When Mg3CdAg2 (space group P4/mmm) is calculated with GGA-PBEsol (remark: doubtful: the k-mesh, or the interpolation on it, may be too coarse), the density of states within about 0.2 eV of the Fermi level is 0.276 states/eV per atom.
When NpPd2Si2 (space group I4/mmm) is calculated with r2SCAN-L (remark: not the ground state), the density of states within about 0.2 eV of the Fermi level is 0.889 states/eV per atom, the spin polarisation near the Fermi level is 21.85 % and the largest spin moment on one atom is 3.631 μB.
We ran r²SCAN on PtNi (space group Pmmn) and found that its density of states within about 0.2 eV of the Fermi level is 1.119 states/eV per atom, its spin polarisation near the Fermi level is -73.22 % and its largest spin moment on one atom is 0.918 μB. Measurements on Ni0.5Pt0.5 (alloy, Fm-3m) find an ordered moment of 0.28 μB (for Ni, magnetic diffuse neutron scattering).
When monoclinic MoRu2 (space group C2/m) (under uniaxial strain of +1% in the [100] direction) is calculated with AM05, the density of states within about 0.2 eV of the Fermi level is 0.833 states/eV per atom, the energy relative to the unstrained cell is 1.905 meV/atom and the uniaxial stress, positive in tension is 4.314 GPa.
We ran GGA-PBEsol on Hf2VSi2 (space group P4/mbm) and found that its density of states within about 0.2 eV of the Fermi level is 0.508 states/eV per atom.
We ran HSE06 on tetragonal LaAg6Si2 (space group P4/mmm) and found that its density of states within about 0.2 eV of the Fermi level is 0.348 states/eV per atom.
When rhombohedral Ru2NiAl4 (space group R-3m) is calculated with LAK, the density of states within about 0.2 eV of the Fermi level is 0.335 states/eV per atom.
When tetragonal BaPd2AsSb (space group I4/mmm) (+2.25% shear, axes [001] and [110]) is calculated with SG4, the density of states within about 0.2 eV of the Fermi level is 0.456 states/eV per atom.
When orthorhombic Ti3NbW2Ag2 (space group Pmm2) (at a pressure of 3 GPa) is calculated with HSE06, the density of states within about 0.2 eV of the Fermi level is 0.776 states/eV per atom.
We ran M06-SX on tetragonal CoGaAl (space group P42/mmc) (under uniaxial strain of +3% in the [001] direction) and found that its density of states within about 0.2 eV of the Fermi level is 0.278 states/eV per atom.
We ran r²SCAN on rhombohedral HfZrMo2N4 (space group R3m) and found that its density of states within about 0.2 eV of the Fermi level is 0.523 states/eV per atom.
When bct In (+3% uniaxial deformation along [001], cell otherwise fixed) is calculated with GGA-PBEsol, the density of states within about 0.2 eV of the Fermi level is 0.425 states/eV per atom and the mean Fermi velocity is 15.52 10⁵ m/s.
When SrPd2AsP3 (space group Imm2) (+0.8% biaxial strain in the (010) plane) is calculated with GGA-PBEsol, the density of states within about 0.2 eV of the Fermi level is 0.217 states/eV per atom, the energy relative to the unstrained cell is 1.440 meV/atom and the mean in-plane stress, positive in tension is 1.353 GPa.
We ran HSE06 on orthorhombic YCo (space group Cmcm) (in the YAl lattice) (remark: doubtful: it relaxed to a cell whose proportions differ from the given one's by over 8%) and found that its density of states within about 0.2 eV of the Fermi level is 0.666 states/eV per atom, its spin polarisation near the Fermi level is -24.43 % and its largest spin moment on one atom is 2.081 μB.
When PbHgSe2 (space group C2/m) is calculated with WC, the density of states within about 0.2 eV of the Fermi level is 0.124 states/eV per atom.
We ran PBEsol+SOC on trigonal Fe3Co4Sn2 (space group P-3m1) and found that its density of states within about 0.2 eV of the Fermi level is 0.873 states/eV per atom, its largest spin moment on one atom is 2.842 μB and its largest orbital moment on one atom, in size is 0.063 μB.